CsAg3Se2 in C2/m by HSE06 => average distance from Cs to its 20 nearest neighbors 4.143 Å
Sc2RuSn in P4/mmm by vdW-DF-cx (remark: doubtful: it includes the strain energy of another functional's geometry) => formation energy per atom -0.64 eV/atom
BaCuZnAl in R3m by PBEsol => electronic density of states near the Fermi level (within about 0.4 eV) 0.562 states/eV per atom
rhombohedral BaBiO3(11-20), 12.4 Å slab by vdW-DF2 => E_vac − E_VBM 5.43 eV
IrAl3 in Pnma, (110) surface, 7.8 Å film by sX-LDA (remark: doubtful: it includes the strain energy of another functional's geometry) => surface energy σ 1.59 J/m^2
MgSc2In in Cmcm, Pb substituting for In, 1 in 12 by r2SCAN+rVV10+SOC => electronic density of states near the Fermi level (within about 0.4 eV) 0.722 states/eV per atom
ordered Ta0.8Nb0.2C, film, in (001) orientation,, thickness ≈ 9 Å, Ti substituted for the outermost Ta by PBEsol => average nearest-neighbour interatomic distance 2.126 Å, thickness between the outermost atoms 6.615 Å, distance from a substituent to the closest unsubstituted atom of the slab 2.052 Å
RhZn2Ga in P4/mmm, neutral gallium-site vacancy, simulation box of 32 atoms by HSE06 => electronic density of states near the Fermi level (within about 0.4 eV) 0.332 states/eV per atom
EuH2C2O6 in Amm2 by PBEsol => a-axis length 4.860 Å, b-axis lattice constant 15.26 Å, c 7.857 Å [experiment: a = 4.807, b = 15.195, c = 7.894 Å (101 K, diffraction, on the paper's own axes)]
GaSb in P42/mnm by TPSSh => computed E_gap 0.66 eV [experiment: GaSb (F-43m): band gap 0.8 eV (80 K, optical absorption edge)]
CsTi5Se8 in C2/m, arsenic at the selenium position (site 3 of 4), substitution level 1/16 by LDA => electronic density of states near the Fermi level (within about 0.4 eV) 0.688 states/eV per atom
Zr4N5(100) in I4/m, 7.2 Å slab by r2SCAN => surface energy σ 1.55 J/m^2
ordered Sn0.125Ge0.75Si0.125 in Amm2 by B3LYP => computed energy gap between occupied and unoccupied states 0.185 eV
In6GaAlP8 in R3m by r2SCAN => a-axis length 4.097 Å, c 80.49 Å
ordered Mg0.4Zn0.6S in Imm2 by PBEsol => cell volume per atom 20.5 Å3/atom
α-Mg2C3(001), 9.3 Å slab by HSE06 => conduction band minimum below the vacuum level 2.28 eV
RhPt3Sb8 in R-3 by SOGGA => formation energy per atom -0.49 eV/atom
Co4CuAl5 in C2/m by PBEsol => electronic density of states near the Fermi level (within about 0.4 eV) 0.542 states/eV per atom
Ca5Ag4Zn in P4/mmm, (101) surface, 3.6 Å film by HSE06 => WF 3.05 eV
Pd2In in Pnma, nickel at the palladium position (site 1 of 2), substitution level 1/16 by optPBE-vdW (remark: doubtful: it includes the strain energy of another functional's geometry) => energy of substitution 0.81 eV
La2Cr2C3 in C2/m, molybdenum at the chromium position, substitution level 1/8 by r2SCAN+rVV10 => electronic density of states near the Fermi level (within about 0.4 eV) 0.619 states/eV per atom
ordered Sc4.5Al1.5N in P-3m1, neutral scandium-site vacancy (13-fold site), 28-atom host supercell, chemical potentials taken from the elemental phases by PET-OMat-S (machine-learned potential) => ΔE_f 2.16 eV
Zn6SSe5 in Pmm2, tellurium at the selenium position (site 2 of 3), substitution level 1/10 by PET-OMat-S (machine-learned potential) => energy of substitution 0.64 eV
TiMo2Ga2(100) in P4/mbm, 16.7 Å slab by r2SCAN+SOC => electronic density of states near the Fermi level (within about 0.2 eV) 0.601 states/eV per atom